| crystal | space group | case | functional | V/N [Å3/atom] | experimental value |
|---|---|---|---|---|---|
| SrLaNi2O4 | I4/mmm | - | r²SCAN | 12.9 | - |
| CuPt2O4 | P42/mmc | - | r²SCAN | 11.8 | - |
| WOsSi3 | I4mm | no spin | r²SCAN | 13.2 | - |
| BOF | Amm2 | - | r²SCAN+rVV10 | 10.3 | - |
| ReF4 | P2/c | - | r²SCAN | 14.7 | - |
| ordered In0.5Al0.5N | Pna21 | - | r²SCAN | 12.7 | - |
| monoclinic MnGeO3 | - | - | r²SCAN | 11.8 | MnGeO3 (Pbca): volume 12.07 Å³/atom (diffraction) |
| KWSbO6 | F-43m | - | r²SCAN | 12.9 | - |